DFT results

hexagonal Zr3Si3N8 (P-6) was studied in DFT (PBE), where its calculated band gap equals 2.1 eV.
Within DFT-LDA, monoclinic Si4C3Ge (Pm) (biaxially strained by +2% in the (001) plane, cell otherwise fixed) is found to have an electronic DOS in a window of about ±0.2 eV centered on the Fermi energy of 0.116 states/eV per atom.
Within DFT (PBE), monoclinic Sc6GaN7 (C2/m) is found to have a calculated band gap of 0.2 eV.
trigonal Ag5HgSbO6 (P-31c) (biaxial ε_∥ = -3.6%, (11-20) plane) was studied in DFT (PBE), where its ε_zz (z normal to the (11-20) plane) equals 5.138 %.
Within r2SCAN+rVV10, tetragonal ordered CdS0.5Se0.5 (P-4m2) is found to have a C13 of 53.21 GPa, a C33 of 69.37 GPa, a C44 of 22.49 GPa, a ν_H of 0.381, a longitudinal acoustic velocity (polycrystalline average) of 3.898 km/s and a speed of sound (shear waves, polycrystal) of 1.708 km/s.
Within DFT-LDA, Ge2Bi2Te5 (R3m) (+1.5% biaxial strain in the (0001) plane) is found to have a volume per atom of 31 Å³ per atom.
Within r2SCAN meta-GGA, rhombohedral BiInGa2O6 (R-3) (100% unlike-species pairs, R-3 ordering) is found to have a hole effective mass m_h* harmonically averaged over directions of 2.220 m0.
When unstrained Sr2GaTaO6 (I4/m) is measured, the volume is 12.27 Å³/atom (298 K, diffraction). cubic Sr2GaTaO6 (Fm-3m) (biaxial ε_∥ = +1%, (110) plane) was studied in DFT (PBEsol), where its volume per atom equals 12 Å³ per atom.
Within DFT (PBEsol), monoclinic Y3InAlN5 (Cm) is found to have a volume per atom of 13 Å³ per atom.
Within r2SCAN+D3(BJ), trigonal AuCuSn2 (P-31m) is found to have a volume per atom of 21 Å³ per atom.
Within DFT-LDA, tetragonal SnCdO2 (P4/nmm) is found to have a volume per atom of 16 Å³ per atom.
hexagonal LiVNI (P-6m2) was studied in PBE+D3(BJ) (remark: doubtful), where its formation energy from the elements equals -0.4 eV/atom.
cubic La2MnVO6 (Fm-3m) was studied in DFT (PBEsol) (remark: not the ground state; doubtful), where its electronic DOS in a window of about ±0.2 eV centered on the Fermi energy equals 0.530 states/eV per atom, its spin polarization near the Fermi level equals -18.50 % and its largest on-site spin moment equals 3.259 μ_B.
WVSe2Te2 (P-6m2) was studied in rev-vdW-DF2, where its largest on-site spin moment equals 0.792 μ_B.
monoclinic CrMn2Se3 (C2/m) was studied in r2SCAN meta-GGA, where its net magnetization equals 0.2 μB per atom.
Within DFT-LDA, rhombohedral ordered Cd0.4Zn0.6S0.6Se0.4 (R3m) (+3% strain applied along the [0001] axis) is found to have an elastic strain energy of 6.028 meV atom⁻¹ and an applied uniaxial stress (σ > 0 for tension) of 2.926 GPa.